First-principles data

Q: What does PBEsol give for Mg2PbZrO6 [Fm-3m]?
A: The energy of formation is -1.76 eV per atom.

Task: estimate the PBEsol result for Ti5Pt5Ge3Si2 [R3m] (+1.2% biaxial strain in the (0001) plane).
Answer: strain normal to the (0001) plane -0.900 %

Task: estimate the LDA result for Nb4AlN5 [R-3m].
Answer: density of states within about 0.2 eV of the Fermi level 0.387 states/eV per atom

Q: What does r2SCAN+rVV10 give for Ga3N2Sb [P3m1] (under biaxial strain of +2.25% in the (0001) plane, other dimensions fixed)?
A: The energy relative to the unstrained cell is 13.43 meV/atom and the mean in-plane stress, positive in tension is 5.622 GPa.

Task: estimate the PBE result for ordered Ge0.75Si0.25O2 [P2] (uniaxial [100] strain of +4.5%, laterally clamped).
Answer: computed smallest direct gap 1.655 eV

Task: estimate the HSE06 result for a 2D form of indium oxychloride (InOCl).
Answer: ionization potential 8.73 eV

Q: What does HSE06 give for ordered Si0.5Ge0.5 [Cm] (under biaxial strain of +3% in the (001) plane, other dimensions fixed)?
A: The computed smallest direct gap is 0.922 eV.

Q: What does PBE give for silica (SiO2) [P6_322] (under biaxial strain of +1.5% in the (11-20) plane, other dimensions fixed) (remark: doubtful)?
A: The hole mass (harmonic mean over directions) is 1.737 m_e.

Task: estimate the r2SCAN result for zinc-blende aluminum arsenide [F-43m].
Answer: bulk modulus 76 GPa
In experiments on AlAs (F-43m), the bulk modulus is 75.3 GPa.

Q: What does revPBE give for Mg3Cu3S5Se [P3m1] (remark: doubtful: it includes the strain energy of another functional's geometry)?
A: The energy of formation is -0.64 eV per atom.

Task: estimate the PET-OMat-S+D3(BJ) (machine-learned potential) result for ordered W0.25Mo0.75S1.5Se0.5 [P-6m2] (remark: without LO-TO splitting).
Answer: top optical phonon 459 cm⁻¹

Task: estimate the PBEsol result for cubic sodium tantalate [Pm-3m] (under biaxial strain of +3% in the (001) plane, other dimensions fixed) (remark: doubtful).
Answer: mean electron mass 0.41 electron masses

Task: estimate the PBEsol result for ordered AlAs0.75P0.25 [P-43m] (remark: doubtful).
Answer: mean electronic relative permittivity 9.255 and long-wavelength refractive index (mean over directions) 3.042

Q: What does SevenNet-0 (machine-learned potential) give for Zn6S4SeTe [P3m1]?
A: The volume is 22.2 Å³ per atom.

Q: What does PET-OMAD-S (machine-learned potential) give for Ti3Ta2 [P3m1]?
A: The elastic constant C44 is 24.49 GPa.

Task: estimate the PBEsol result for Si2CN4 [Aea2] ((001) in-plane biaxial strain of -1.2%).
Answer: longest distance from Si to its first shell of neighbours 1.732 Å and strain normal to the (001) plane 0.255 %

Task: estimate the r2SCAN+SOC result for Cs3As [Fm-3m] (at 2 GPa).
Answer: shear modulus (Hill average) 6.91 GPa, Young's modulus (Hill average) 18.85 GPa, elastic constant C11 24.48 GPa, elastic constant C12 22.36 GPa and elastic constant C44 18.25 GPa

Q: What does PBEsol give for Ga2Al2SnO8 [C2/m]?
A: The mean electron mass is 0.32 electron masses.

Q: What does LDA give for wurtzite ZnTe [P63mc]?
A: The volume is 26.7 Å³ per atom.
Experimentally, it has a volume of 27.59 Å³/atom (diffraction).

Q: What does LDA give for ScCu2GaO4 [P-31m] (remark: doubtful: it includes the strain energy of another functional's geometry)?
A: The energy relative to the P-3m1 order is 11.58 meV/atom.

Q: What does PBE+D3(BJ) give for W3NbS8 [P-6m2] ((0001) in-plane biaxial strain of +1.5%)?
A: The energy relative to the unstrained cell is 6.596 meV/atom and the mean in-plane stress, positive in tension is 4.066 GPa.

Task: estimate the SCAN result for Ta2Nb2CN3 [P-6m2] (-0.8% biaxial strain in the (0001) plane) (remark: doubtful).
Answer: density of states within about 0.2 eV of the Fermi level 0.373 states/eV per atom

Task: estimate the optB88-vdW result for InGaAsCl [R3m].
Answer: hole mass (harmonic mean over directions) 0.324 m_e

Q: What does PBEsol give for Co3NiSi8 [Cmmm] ((001) in-plane biaxial strain of +1.6%)?
A: The density of states within about 0.4 eV of the Fermi level is 0.270 states/eV per atom, the energy relative to the unstrained cell is 6.491 meV/atom and the mean in-plane stress, positive in tension is 4.884 GPa.

Q: What does MACE-MPA-0+D3(BJ) (machine-learned potential) give for ordered In0.5GaAl0.5Se3 [Cm] (remark: doubtful: it relaxed to a cell whose proportions differ from the given one's by over 8%)?
A: The lowest optical phonon at the zone centre (negative if imaginary) is 44.31 cm⁻¹.

Q: What does PET-MAD-S 1.6 (machine-learned potential) give for ordered In0.25Sc0.25Al0.5N [Pm]?
A: The shear modulus (Hill average) is 77.35 GPa, the Young's modulus (Hill average) is 201.8 GPa, the Poisson's ratio (Hill average) is 0.304, the longitudinal speed of sound in a polycrystal is 7.842 km/s, the transverse speed of sound in a polycrystal is 4.160 km/s and the elastic Debye temperature is 596.0 K.

Task: estimate the SCAN result for ordered YSc2.5Al0.5N4 [C222].
Answer: hole mass (harmonic mean over directions) 0.355 m_e

Task: estimate the PBE+D3(BJ) result for alpha-magnesium chloride [R-3m] ((0001) in-plane biaxial strain of -1.2%).
Answer: strain normal to the (0001) plane 0.742 %

Task: estimate the PBE result for YScGaN3 [P3m1].
Answer: lowest optical phonon at the zone centre (negative if imaginary) 82.04 cm⁻¹ and mean electronic relative permittivity 9.693

Q: What does r2SCAN give for simple cubic bismuth (initially P21/m)?
A: The volume is 34.4 Å³ per atom.
Experimentally, Bi (R-3m) has a volume of 34.99 Å³/atom (4 K, diffraction).

Q: What does rSCAN give for CoNi [P6_3/mmc]?
A: The density of states within about 0.2 eV of the Fermi level is 0.991 states/eV per atom, the mean Fermi velocity is 3.460 10⁵ m/s, the spin polarisation near the Fermi level is -72.65 % and the largest spin moment on one atom is 1.866 μB.
Experimentally, CoNi (Fm-3m) has an ordered moment of 1.8 μB (for Co, neutron diffraction).

Q: What does SevenNet-0+D3(BJ) (machine-learned potential) give for ScLuO3 [R-3c]?
A: The volume is 13.1 Å³ per atom.